- ordered KCd<sub>0.5</sub>Zn<sub>0.5</sub>P in P-6m2: PET-MAD-S 1.6 (machine-learned potential) Voigt–Reuss–Hill shear modulus 25.91 GPa, Hill-averaged Young's modulus 63.59 GPa, elastic stiffness constant C<sub>11</sub> 109.5 GPa, elastic stiffness constant C<sub>12</sub> 37.13 GPa, elastic stiffness constant C<sub>13</sub> 12.35 GPa, elastic stiffness constant C<sub>33</sub> 47.04 GPa
- α-GeTe in R3m: WC Voigt–Reuss–Hill shear modulus 37.71 GPa, Hill-averaged Young's modulus 91.93 GPa, elastic stiffness constant C<sub>11</sub> 116.0 GPa, elastic stiffness constant C<sub>12</sub> 26.11 GPa, elastic stiffness constant C<sub>13</sub> 35.53 GPa; vs experiment: shear modulus = 20 GPa (resonant ultrasound spectroscopy at room temperature), Young's modulus = 50.9 GPa (resonant ultrasound spectroscopy at room temperature)
- Li<sub>2</sub>ScTaCo<sub>4</sub> in R-3m: MACE-MPA-0 (machine-learned potential) Voigt–Reuss–Hill shear modulus 52.85 GPa, Hill-averaged Young's modulus 140.0 GPa, elastic stiffness constant C<sub>11</sub> 218.9 GPa, elastic stiffness constant C<sub>12</sub> 98.23 GPa, elastic stiffness constant C<sub>13</sub> 83.59 GPa, elastic stiffness constant C<sub>33</sub> 229.6 GPa
- Rh in Fm-3m: SevenNet-l3i5 (machine-learned potential) Voigt–Reuss–Hill shear modulus 102.1 GPa, Hill-averaged Young's modulus 271.8 GPa, elastic stiffness constant C<sub>11</sub> 347.2 GPa, elastic stiffness constant C<sub>12</sub> 229.4 GPa, elastic stiffness constant C<sub>44</sub> 147.6 GPa, VRH Poisson's ratio 0.331; vs experiment: shear modulus = 153 GPa, Young's modulus = 379 GPa (fcc), C11 = 413 GPa (fcc, 300 K), C12 = 194 GPa (single crystal), C44 = 184 GPa (single crystal), Poisson's ratio = 0.26 (fcc)
- Ca6GaN5 in P63/mcm, on the lattice of Sr6GaN5: PBE Voigt–Reuss–Hill shear modulus 12.18 GPa, Hill-averaged Young's modulus 31.53 GPa, elastic stiffness constant C<sub>11</sub> 72.21 GPa, elastic stiffness constant C<sub>12</sub> 19.57 GPa, elastic stiffness constant C<sub>13</sub> -15.67 GPa
- MgCd<sub>2</sub>Zn<sub>3</sub>O<sub>6</sub> in Cm: MACE-MPA-0+D3(BJ) (machine-learned potential) Voigt–Reuss–Hill shear modulus 28.15 GPa, Hill-averaged Young's modulus 78.10 GPa, VRH Poisson's ratio 0.387, longitudinal wave velocity of the polycrystalline aggregate 5.235 km/s, v<sub>t</sub> (polycrystal) 2.245 km/s, Debye temperature derived from elastic moduli 317.9 K
- Ba2SnZrO6 in P4/mmm: PBE+D3(BJ)-ATM Voigt–Reuss–Hill shear modulus 93.43 GPa, Hill-averaged Young's modulus 231.8 GPa, elastic stiffness constant C<sub>11</sub> 283.3 GPa, elastic stiffness constant C<sub>12</sub> 79.07 GPa, elastic stiffness constant C<sub>13</sub> 81.26 GPa
- Sr<sub>2</sub>ZrNbO<sub>6</sub> in P4/mmm: MACE-MPA-0 (machine-learned potential) Voigt–Reuss–Hill shear modulus 77.59 GPa, Hill-averaged Young's modulus 200.2 GPa, VRH Poisson's ratio 0.290, longitudinal wave velocity of the polycrystalline aggregate 7.016 km/s, v<sub>t</sub> (polycrystal) 3.816 km/s, Debye temperature derived from elastic moduli 523.5 K
- HLuO<sub>2</sub> in Pmn2<sub>1</sub>: r2SCAN+D4+SOC Voigt–Reuss–Hill shear modulus 67.72 GPa, Hill-averaged Young's modulus 171.3 GPa, VRH Poisson's ratio 0.265, longitudinal wave velocity of the polycrystalline aggregate 5.138 km/s, v<sub>t</sub> (polycrystal) 2.907 km/s
- alpha-germanium: r2SCAN Voigt–Reuss–Hill shear modulus 54.94 GPa, Hill-averaged Young's modulus 132.0 GPa, elastic stiffness constant C<sub>11</sub> 127.8 GPa, elastic stiffness constant C<sub>12</sub> 46.43 GPa, elastic stiffness constant C<sub>44</sub> 67.16 GPa; vs experiment: shear modulus = 54.5 GPa (isotropic aggregate from single-crystal data), Young's modulus = 138 GPa, C11 = 124 GPa (diamond, 298 K, ultrasound), C12 = 48.3 GPa (single crystal, 298 K, adiabatic), C44 = 67.7 GPa (diamond structure, 298 K)
- wurtzite cadmium telluride: PBE Voigt–Reuss–Hill shear modulus 13.40 GPa, Hill-averaged Young's modulus 35.73 GPa, elastic stiffness constant C<sub>11</sub> 54.62 GPa, elastic stiffness constant C<sub>12</sub> 28.78 GPa, elastic stiffness constant C<sub>13</sub> 22.65 GPa; vs experiment: CdTe (F-43m): shear modulus = 14.2 GPa; CdTe (zincblende, F-43m): Young's modulus = 37 GPa
- ordered MnS<sub>0.5</sub>Te<sub>0.5</sub> in R-3m: PET-OMat-S (machine-learned potential) (remark: not the ground state) Voigt–Reuss–Hill shear modulus 33.76 GPa, Hill-averaged Young's modulus 82.90 GPa, elastic stiffness constant C<sub>11</sub> 90.61 GPa, elastic stiffness constant C<sub>12</sub> 32.15 GPa, elastic stiffness constant C<sub>13</sub> 26.31 GPa, elastic stiffness constant C<sub>33</sub> 106.7 GPa
- AlAsO4 in I-4: MACE-MPA-0 (machine-learned potential) Voigt–Reuss–Hill shear modulus 17.61 GPa, Hill-averaged Young's modulus 41.57 GPa, elastic stiffness constant C<sub>11</sub> 57.26 GPa, elastic stiffness constant C<sub>12</sub> -13.09 GPa, elastic stiffness constant C<sub>13</sub> 15.99 GPa, elastic stiffness constant C<sub>33</sub> 47.91 GPa
- barium aluminum niobate in Fm-3m: SevenNet-0 (machine-learned potential) Voigt–Reuss–Hill shear modulus 80.36 GPa, Hill-averaged Young's modulus 205.2 GPa, VRH Poisson's ratio 0.277, longitudinal wave velocity of the polycrystalline aggregate 6.490 km/s, v<sub>t</sub> (polycrystal) 3.605 km/s, Debye temperature derived from elastic moduli 506.1 K
- ordered VS<sub>1.75</sub>Se<sub>0.25</sub> in R3m: SevenNet-l3i5 (machine-learned potential) Voigt–Reuss–Hill shear modulus 10.02 GPa, Hill-averaged Young's modulus 27.36 GPa, elastic stiffness constant C<sub>11</sub> 54.69 GPa, elastic stiffness constant C<sub>12</sub> 31.36 GPa, elastic stiffness constant C<sub>13</sub> 19.29 GPa, elastic stiffness constant C<sub>33</sub> 54.64 GPa
- Cu<sub>6</sub>GeGa in Pmm2: SevenNet-l3i5 (machine-learned potential) Voigt–Reuss–Hill shear modulus 25.33 GPa, Hill-averaged Young's modulus 71.34 GPa